At the DFT (PBEsol) level, Ba5BiSbO2 (Cm) shows a volume of 33.0 Å³/atom.
At the PET-OMat-S+D3(BJ) (machine-learned potential) level, InSSbTe2 (Cm) shows a volume of 28.9 Å³/atom.
According to r2SCAN meta-GGA, Al3As2GaP2 (Amm2) has a volume of 21.6 Å³/atom.
At the r2SCAN meta-GGA level, Al3As4BiIn2 (I-4m2) shows a volume of 26.7 Å³/atom.
At the PET-MAD-S 1.6 (machine-learned potential) level, Au2MgY (P63/mmc) shows a volume of 21.3 Å³/atom.
According to MS-B86bl, Ru3Ga (P63/mmc) has a volume of 13.7 Å³/atom.
According to r2SCAN meta-GGA, F6SrTe (C2/m) has a volume of 22.6 Å³/atom.
At the MACE-MPA-0 (machine-learned potential) level, AsLaNNi2 (Cmcm) shows a volume of 14.6 Å³/atom.
According to r²SCAN+D3(BJ)-ATM, MgSc2Se (R-3m) has a volume of 22.6 Å³/atom.
According to DFT (PBEsol), AlAsGa4Sb4 (Cm) has a volume of 27.6 Å³/atom.
At the r2SCAN meta-GGA level, SbScSe (P4/nmm) shows a volume of 24.4 Å³/atom.
At the r2SCAN meta-GGA level, Ca4Pt3 (R-3m) shows a volume of 23.8 Å³/atom.
At the r2SCAN meta-GGA level, La2NbO8Ta (C2) shows a volume of 13.8 Å³/atom.
According to DFT (PBEsol), GaIrO6Sr (P312) has a volume of 13.6 Å³/atom.
At the MACE-MPA-0 (machine-learned potential) level, Al3GaMn4Nb4Ru4 (P-43m) shows a volume of 14.5 Å³/atom.
According to HSE06 hybrid DFT, ScPt2Si (Cmcm) has a volume of 15.8 Å³/atom.
According to DFT (PBEsol), GaSe2Tl (I4/mcm) has a volume of 25.3 Å³/atom. Measurements on it find a volume of 26.01 Å³/atom (diffraction).
According to DFT (PBEsol), Y4Zr2As5P (Cm) has a volume of 21.9 Å³/atom.
At the r²SCAN+D3(BJ) level, Sb2Se2Te (C2/m) shows a volume of 28.8 Å³/atom. In experiments on Sb2Se2Te (R3m), the volume is 28.79 Å³/atom (diffraction).
According to MACE-MPA-0 (machine-learned potential), Na6OTe2 (P-3m1) has a volume of 23.6 Å³/atom.
According to DFT (PBEsol), CoFe4Pt3 (P-1) has a volume of 12.8 Å³/atom.
According to Stillinger-Weber (force field), Cd3HgSe4 (Pmc21) has a volume of 27.8 Å³/atom.
At the PET-OMat-S (machine-learned potential) level, La2MgSn2Zn (Immm) shows a volume of 27.8 Å³/atom.
According to r²SCAN+D4, AlGa5Si6P6 (Cm) has a volume of 20.0 Å³/atom.